First-principles data

C1 Hf2 N3 V2 (space group No. 65) was studied in PET-OMat-S (machine-learned potential), where its formation energy equals -1.24 eV/atom.
Within PBEsol, Cu2 Lu2 Pb1 S6 Sr1 (space group No. 38) (+1.5% uniaxial strain along [100]) is found to have a volume of 20.4 Å³/atom.
Co6Ag (space group C2/m) was studied in r2SCAN, where its volume equals 11.8 Å³/atom.
YbGa2P2 (space group P-3m1) was studied in MACE-MPA-0 (machine-learned potential), where its lowest optical phonon at the zone centre (negative if imaginary) equals 95.10 cm⁻¹.
C2 Si1 Ti1 (space group No. 186) was studied in GW (G0W0@PBEsol), where its calculated band gap equals 1.68 eV.
Al6 Mn5 (space group No. 71) was studied in r2SCAN, where its volume equals 14.2 Å³/atom.
Within r2SCAN+rVV10, B1 Fe6 Ga1 In1 (space group No. 174) (no spin) is found to have a density of states within about 0.2 eV of the Fermi level of 1.776 states/eV per atom and an energy relative to the ferromagnetic start of 940.4 meV per Fe atom.
Within PBEsol, Bi1 Pd8 Zn2 (space group No. 12) is found to have a formation energy of -0.32 eV/atom.
Within r2SCAN, Ga1 Lu1 Zn2 (space group No. 63) is found to have a formation energy of -0.46 eV/atom.
Within HISS, Al1 Pu1 Rh1 (space group No. 189) (remark: not the ground state) is found to have a net magnetic moment of 1.77 μB/atom.
Within rev-vdW-DF2, Au2 Ca2 F2 S1 Te1 (space group No. 99) is found to have a volume of 18.7 Å³/atom.
Within HSE06, As1 Ca2 Sb1 Zn1 (space group No. 36) is found to have a calculated smallest direct gap of 1.378 eV.
ordered Hg0.2Zn0.8S0.6Se0.4 (space group No. 44) was studied in PBEsol, where its bulk modulus equals 69 GPa.
Within SevenNet-l3i5 (machine-learned potential), As1 O4 Y1 (space group No. 14) is found to have a formation energy of -2.15 eV/atom.
Within PBEsol, Nb10Pb7 (space group P-31m) is found to have a volume of 20.6 Å³/atom.
Within r2SCAN+D3(BJ), C4 N5 Te3 (space group No. 2) (at 4.5 GPa) is found to have a volume of 14.0 Å³/atom.
ordered Al0.25Ga0.75N (space group No. 38) (on the lattice of AlIn3N4) was studied in TPSSh, where its calculated smallest direct gap equals 1.536 eV. In the lab, Al0.25Ga0.75N (alloy, P63mc) shows a band gap of 3.95 eV (film, 106 nm, 300 K, spectroscopic ellipsometry).
ordered MgHf0.5Zr0.5RhGa (space group No. 115) was studied in PBEsol+SOC, where its density of states within about 0.2 eV of the Fermi level equals 0.552 states/eV per atom.
Within LDA, Al1 Ir1 Mg1 Zr1 (space group No. 216) (remark: without LO-TO splitting) is found to have a highest zone-center phonon frequency of 346 cm-1.
Ag1 In1 Se2 (space group No. 84) was studied in LAK, where its calculated smallest direct gap equals 2.875 eV. As measured, Ag1 In1 Se2 (chalcopyrite, I-42d) has a band gap of 1.24 eV (direct).
Ca1 Cu6 La1 Y1 (space group No. 191) was studied in r2SCAN, where its density of states within about 0.4 eV of the Fermi level equals 0.604 states/eV per atom.
Si2GeC3 (space group Cm) (Cm order with 36% unlike pairs) was studied in GAM (remark: doubtful: it includes the strain energy of another functional's geometry), where its formation energy equals 0.12 eV/atom.
Within optB88-vdW, Sc2C (space group P-3m1) is found to have a reflectance at 589 nm of 37.76 %, a refractive index at 589 nm of 2.732, an extinction coefficient at 589 nm of 1.905, a refractive index at 193 nm of 1.339 and an extinction coefficient at 193 nm of 1.982.
LiSc4Ru2 (space group R-3m) was studied in r2SCAN (remark: without LO-TO splitting), where its highest zone-center phonon frequency equals 406 cm-1.
Within HSE06, P1 Sn1 Ti2 (space group No. 194) is found to have a density of states within about 0.2 eV of the Fermi level of 0.687 states/eV per atom.
Within HISS, Ag4 Sc1 Sr2 Y1 Zn4 (space group No. 12) is found to have a density of states within about 0.4 eV of the Fermi level of 0.625 states/eV per atom.
Within LDA (VWN), Br1 O1 Sb1 (space group No. 129) (+1.5% biaxial strain in the (001) plane) is found to have a calculated band gap of 1.42 eV.
Ba1 Ge3 Pt1 (space group No. 107) was studied in LAK (remark: doubtful: it includes the strain energy of another functional's geometry), where its formation energy equals -0.58 eV/atom.
Within PBEsol, Cu1 Fe1 Si1 (space group No. 194) (remark: not the ground state) is found to have an elastic constant C13 of 94.80 GPa, an elastic constant C33 of 384.2 GPa, an elastic constant C44 of 59.03 GPa, a largest spin moment on one atom of 1.305 μB, a Poisson's ratio (Hill average) of 0.352 and a longitudinal speed of sound in a polycrystal of 6.135 km/s.
Al2 O5 Sr2 (space group No. 123) was studied in r2SCAN, where its density equals 4.765 g/cm³, its mean distance to the nearest neighbour equals 2.017 Å, its lattice constant a equals 3.748 Å, its lattice constant c equals 7.669 Å and its mean distance from the Al site to its 5 nearest neighbours equals 1.878 Å.
O6 Pb2 Ru1 Ta1 (space group No. 123) (at 10 GPa) was studied in r2SCAN+SOC, where its net magnetic moment equals 0.10 μB/atom.
Within TM, Nb is found to have a volume of 17.8 Å³/atom. Experiment gives Nb (Im-3m) a volume of 18.56 Å³/atom (diffraction).